We ran DFT (PBEsol) on ordered Ba0.5Sr0.5Zr0.5Ti0.5O3 (#216) and found that its calculated minimum vertical band gap is 2.356 eV.
When ordered Ga0.5Al0.5As (#160) ((0001) in-plane biaxial strain of -2.4%, no out-of-plane cell relaxation) is calculated with r²SCAN+D4, the calculated minimum vertical band gap is 1.775 eV.
We ran revTPSS on CuAu-ordered Ga0.5Al0.5N (uniaxial ε_[001] = +3%, ε⊥ = 0) and found that its calculated minimum vertical band gap is 2.425 eV.
We ran DFT (PBE) on rock-salt AgCl (#225) (-1.6% uniaxial strain parallel to [001]) and found that its calculated minimum vertical band gap is 2.914 eV. Experimentally, unstrained AgCl (Fm-3m) has a smallest direct gap of 5.15 eV.
When IrHf2NbO8 (Cmm2) is calculated with DFT (PBE), the calculated minimum vertical band gap is 0.583 eV.
We ran HSE06@PBE on ordered Ba0.5Sr0.5F2 (#123) and found that its calculated minimum vertical band gap is 8.858 eV.
When InAl5N6 (#156) is calculated with DFT (r2SCAN), the calculated minimum vertical band gap is 1.858 eV.
We ran PBE0 on ordered Ba0.5Sr0.5TiO3 (#225) and found that its calculated minimum vertical band gap is 3.912 eV. As measured, Ba0.5Sr0.5TiO3 (alloy, Pm-3m) has a smallest direct gap of 3.96 eV (film, optical transmittance).
When HfSnO4 (P-3m1) (+2% biaxial strain in the (0001) plane, other dimensions held) is calculated with DFT-LDA, the calculated minimum vertical band gap is 1.841 eV.
We ran hybrid DFT (HSE06) on ordered InP0.5As0.5 (#25) and found that its calculated minimum vertical band gap is 0.640 eV.
When GeSi2 (#156) is calculated with LAK, the calculated minimum vertical band gap is 1.813 eV.
We ran DFT (PBE) on ZnZrF6 (Fm-3m) (on the lattice of NiZrF6) and found that its calculated minimum vertical band gap is 6.337 eV.
We ran HSE06@PBE on ordered Ga0.75Al0.25N (#6) and found that its calculated minimum vertical band gap is 3.721 eV. Experimentally, Ga0.75Al0.25N (alloy, P63mc) has a band gap of 3.95 eV (film, 106 nm, 300 K, spectroscopic ellipsometry).
When ordered BaHf0.25Zr0.25Ti0.5O3 (#38) is calculated with DFT (r2SCAN), the calculated minimum vertical band gap is 2.811 eV.
We ran HSE06@PBE on BaSrZrSnO6 (#216) ((001) biaxial strain, ε = -0.8%) and found that its calculated minimum vertical band gap is 6.296 eV.
When HfSn3S8 (#166) is calculated with HSE06@PBE, the calculated minimum vertical band gap is 1.633 eV.
We ran DFT (PBE) on PbHfO3 (#221) (in the unit cell of PbTiO3) and found that its calculated minimum vertical band gap is 2.452 eV. Measurements on unstrained PbHfO3 (perovskite, Pbam) find a band gap of 3.4 eV (optical measurement).
We ran LAK on Mo3WS8 (Pmm2) and found that its calculated minimum vertical band gap is 1.639 eV.
We ran DFT (PBE) on LaAsTe (#62) ((001) biaxial strain, ε = +1.2%) (remark: doubtful: the gap is so narrow that the bands may be crossed or inverted) and found that its calculated minimum vertical band gap is 0.134 eV.
When kalsilite (KAlSiO4) (#173) ((0001) biaxial strain, ε = +1%) is calculated with HSE06@PBE, the calculated minimum vertical band gap is 6.321 eV.
We ran revPBE on α-Li3N and found that its calculated minimum vertical band gap is 1.306 eV.
We ran PBE0@PBE on quartz (SiO2) (#154) (+2% uniaxial strain parallel to [0001]) and found that its calculated minimum vertical band gap is 8.550 eV. As measured, unstrained SiO2 (P42/mnm) has an optical gap of 8.75 eV (single crystal, 290 K, optical absorption threshold).
When ordered Ge0.25Sn0.75O (#99) is calculated with r²SCAN+rVV10, the calculated minimum vertical band gap is 1.800 eV.
We ran HSE06@PBE on CaCO3 (#40) (at a pressure of 2.5 GPa) and found that its calculated minimum vertical band gap is 7.110 eV.